{"formula": "Ca2Ag4Sn3Ge", "sg": "No. 38", "xc": "MS-PBEl", "calculated VBM–CBM gap [eV]": 0.00}
{"formula": "TiNb2Ga2", "case": "(100) slab, ca. 14 Å thick, in the ordered crystal's own setting, outermost Ga sites occupied by Al", "xc": "HSE", "calculated VBM–CBM gap [eV]": 0.00}
{"formula": "TlAsTe2", "sg": "R3m", "xc": "HSE", "calculated VBM–CBM gap [eV]": 0.73, "lab value": "TlAsTe2 (amorphous): optical gap = 0.62 eV (300 K)"}
{"formula": "W2S2SeTe", "sg": "No. 8", "xc": "MS-B86bl", "calculated VBM–CBM gap [eV]": 0.99}
{"formula": "Ir2CoAl", "case": "(11-20) slab, ~8 Å thick, outermost Al replaced by Ag", "xc": "HSE", "calculated VBM–CBM gap [eV]": 0.00}
{"formula": "HfTi2C2N", "sg": "No. 107", "case": "(110)-oriented surface, 6.6 Å thin film", "xc": "HSE03+SOC", "calculated VBM–CBM gap [eV]": 0.00}
{"formula": "MgRh2Bi4", "sg": "No. 166", "case": "(10-11)-oriented surface, 7.7 Å thin film", "xc": "HISS", "calculated VBM–CBM gap [eV]": 0.00}
{"formula": "NaAuC2", "sg": "No. 123", "xc": "r²SCAN+D3(BJ)", "calculated VBM–CBM gap [eV]": 1.12}
{"formula": "ScAgF4", "sg": "No. 14", "case": "(010)-oriented surface, 10.3 Å thin film", "xc": "HSE", "calculated VBM–CBM gap [eV]": 4.26}
{"formula": "Ba3Au4Cu2", "sg": "No. 12", "case": "(010)-oriented surface, 6.9 Å thin film", "xc": "GGA-PBEsol", "calculated VBM–CBM gap [eV]": 0.00}
{"formula": "double perovskite Ca2FeMoO6", "xc": "r²SCAN", "calculated VBM–CBM gap [eV]": 0.00}
{"formula": "alpha-PbO2-type SnO2", "sg": "Pbcn", "case": "(110) surface, 7.3 Å film", "xc": "BEEF-vdW", "calculated VBM–CBM gap [eV]": 1.58, "lab value": "SnO2 (Pbcn): band gap = 3.74 eV (film, optical transmission)"}
{"formula": "Ca4RhAg3", "sg": "R-3m", "case": "(10-10) surface, 4.4 Å film", "xc": "LDA", "calculated VBM–CBM gap [eV]": 0.00}
{"formula": "Hf2Zr4GaSb2", "sg": "No. 38", "xc": "HISS", "calculated VBM–CBM gap [eV]": 0.00}
{"formula": "Zr4CN3", "sg": "No. 123", "case": "(110)-oriented surface, 11.5 Å thin film", "xc": "HSE", "calculated VBM–CBM gap [eV]": 0.00}
{"formula": "Cs4Pb2Cl4I3Br", "sg": "No. 38", "xc": "LAK", "calculated VBM–CBM gap [eV]": 3.13}
{"formula": "TiMnPtAl", "sg": "No. 216", "case": "(110)-oriented surface, 8.5 Å thin film", "xc": "r²SCAN", "remark": "doubtful", "calculated VBM–CBM gap [eV]": 0.22}
{"formula": "NiAuSn4", "sg": "No. 14", "case": "(001)-oriented surface, 6.6 Å thin film", "xc": "r²SCAN", "calculated VBM–CBM gap [eV]": 0.00}
{"formula": "MgFeIr2", "sg": "No. 225", "case": "(110)-oriented surface, 4.3 Å thin film", "xc": "PBEsol+SOC", "calculated VBM–CBM gap [eV]": 0.00}
{"formula": "FePdNi", "sg": "No. 187", "xc": "HSE", "calculated VBM–CBM gap [eV]": 0.00}
{"formula": "Ca2MgO3", "sg": "No. 164", "case": "(11-20)-oriented surface, 4.9 Å thin film", "xc": "HSE", "calculated VBM–CBM gap [eV]": 2.80}
{"formula": "Sc4TeSe3", "sg": "No. 221", "xc": "GGA-PBEsol", "calculated VBM–CBM gap [eV]": 0.00}
{"formula": "Ta3VW4", "sg": "No. 123", "case": "(110)-oriented surface, 4.5 Å thin film", "xc": "GGA-PBEsol", "calculated VBM–CBM gap [eV]": 0.00}
{"formula": "YNiGe2", "sg": "No. 63", "case": "(100)-oriented surface, 10.1 Å thin film", "xc": "r²SCAN", "calculated VBM–CBM gap [eV]": 0.00}